DFT results

| Compound | Space group | Case | Method | Remark | Result | observed |
|---|---|---|---|---|---|---|
| Ag1 Li1 O4 Rb2 Th1 | Cm | - | HSE06 | doubtful: the cell and its end members may not have kept one structure | ΔE_mix vs. C2/m Rb2Li2ThO4 and C2/m Rb2Ag2ThO4 26.70 meV per atom | - |
| Ag1 Ni4 Sn1 | F-43m | - | HSE06 | - | volume 13 Å³/atom | - |
| Ti2NbSi2 | P4/mbm | - | PET-OMat-S (machine-learned potential) | - | lowest optical phonon frequency at Γ (imaginary shown as negative) 130.1 1/cm | - |
| Br1 H3 S1 | R3m | - | PBEsol+D4 | without LO-TO splitting | top zone-centre optical mode 2050 1/cm | - |
| Ta2NiIrPt2Zn2 | C222 | +1.6% biaxial strain in the (001) plane | PBEsol | without LO-TO splitting | top zone-centre optical mode 226 1/cm | - |
| Cl5 Cs2 I1 Sn1 | I4mm | - | PBEsol | - | second-order elastic constant C13 7.89 GPa; second-order elastic constant C33 14.47 GPa; second-order elastic constant C44 7.27 GPa; Voigt-Reuss-Hill Poisson ratio ν_VRH 0.266; polycrystalline P-wave velocity 2.205 km s⁻¹; transverse wave speed c_T in a polycrystalline solid 1.246 km s⁻¹ | - |
| Al1 As1 In2 Sb2 | P3m1 | (0001)-plane biaxial strain: +2% | r2SCAN | without LO-TO splitting | top zone-centre optical mode 342 1/cm | - |
| CaIn2SnO6 | R3 | at 6 GPa | r2SCAN | - | volume 13 Å³/atom | - |
| Br2 Cl1 In1 | P1 | - | r2SCAN | - | calculated E_g (direct) 3.451 eV | - |
| Ag2 I6 Te1 | P-31m | - | vdW-DF3-opt1 | - | volume 35 Å³/atom | - |
| LuCuS2 | P-421m | - | optB88-vdW | doubtful: the cell isn't fully relaxed | formation enthalpy -1.6 eV atom⁻¹ | - |
| Ag1 Au2 Cu3 In3 Y3 | Imm2 | - | HSE12s | - | volume 20 Å³/atom | - |
| Al1 Cu1 Sn1 | Ima2 | - | optB86b-vdW | - | volume 18 Å³/atom | - |
| Bi1 In1 O2 Sc1 | I4mm | - | HSE06 | - | volume 18 Å³/atom | - |
| Ni1 Ta1 | P4/nmm | (001)-plane biaxial strain: +1.5% | PBEsol | - | lowest optical phonon frequency at Γ (imaginary shown as negative) 138.5 1/cm | - |
| Ni2 Pt1 Zn1 | I-4m2 | - | r2SCAN | - | mass density 12.61 g cm⁻³; mean nearest-neighbour distance 2.583 angstrom; unit cell dimension a 3.731 angstrom; length of lattice vector c 7.146 angstrom; average of the 12 shortest interatomic distances from the Zn site 2.602 angstrom | - |
| Al1 Be1 In1 Se3 Te1 | P1 | at 6 GPa | r2SCAN | - | calculated VBM–CBM gap 1.9 eV | - |
| L12 AuTi3 | - | - | SCAN | - | mean density of states in a window of roughly ±0.2 eV centred on E_F 1.408 states/eV per atom; average electron speed at the Fermi level 2.060 10⁵ m/s | - |
| Al1 B1 P2 | P3m1 | at 2.5 GPa | LC-ωPBE | - | calculated E_g (direct) 7.266 eV | - |
| Ga4N3As | P3m1 | - | GFN1-xTB (tight binding) | - | volume 16 Å³/atom | - |
| Fe1 V2 | Cmcm | with the lattice vectors of Ti2Fe | optB88-vdW | - | net spin moment 0.1 Bohr magnetons per atom | - |
| B1 Be2 F2 K1 O3 | R32 | (10-10)-plane biaxial strain: -2.25% | HSE06 | - | calculated E_g (direct) 8.271 eV | unstrained B1 Be2 F2 K1 O3 (R32): optical gap = 8.45 eV (UV absorption edge) |
| Sc4Y3N7 | Immm | - | HSE06 | - | calculated E_g (direct) 1.255 eV | - |
| ordered Cu2Si0.5Ge0.5Te3 | Cm | - | PET-OMat-S (machine-learned potential) | - | formation enthalpy -0.1 eV atom⁻¹ | - |